First-principles data

compound & space group & system & theory & remark & result & measured \\
\hline
TiSi$_{2}$O$_{6}$ & #5 & at 5 gigapascals & optB88-vdW & - & calculated band gap 4.4 eV & - \\
NiPtCo$_{2}$Ge$_{8}$ & #12 & - & PET-OMat-S (machine-learned potential) & - & bulk modulus B 119 GPa & - \\
NiVRbO$_{6}$ & #74 & - & PET-OMat-S (machine-learned potential) & - & bulk modulus B 74 GPa & - \\
SnZrHfS$_{6}$ & #156 & +1% equibiaxial strain in (0001) & HSE06@PBE & - & calculated min. direct gap 2.613 eV & - \\
TlCsBr$_{2}$ & #164 & - & GW (G0W0 from PBE) & - & calculated band gap 4.9 eV & - \\
MnFeGe2 & P21 & - & DFT (PBE) & - & unit cell dimension a 4.709 Å; lattice parameter b 4.713 Å; length of lattice vector c 4.714 Å; mass per unit volume 8.127 g/cm^3; mean nearest-neighbour (NN) spacing 2.389 Å; interaxial angle β in the conventional cell 90.40 ° & - \\
SiSn & #156 & +2% equibiaxial strain in (11$\bar{2}$0) & DFT (PBE) & - & average volume per atom 29 Å^3/atom & - \\
Ga3AsSb2 & Imm2 & -0.8% uniaxial strain along [100] & DFT (PBE) & - & distance from Ga to its farthest first-shell neighbor 2.688 Å; ⟨ε$_{⊥}$⟩ 0.174 % & - \\
SnIn$_{2}$Ti$_{12}$Si & #187 & - & DFT (PBEsol) & without LO-TO splitting & maximum zone-center phonon frequency (no LO-TO splitting) 281 cm⁻¹ & - \\
CsCl-type iron monoaluminide & - & - & DFT-LDA & - & average volume per atom 11 Å^3/atom & volume = 12.32 Å³/atom (diffraction) \\
InAlPSb & Pmm2 & +1.5% uniaxial strain along [100] & DFT (PBEsol) & - & average volume per atom 27 Å^3/atom & - \\
Cd$_{2}$BaS$_{3}$ & #65 & at 4 gigapascals & DFT (PBEsol) & - & average volume per atom 25 Å^3/atom & - \\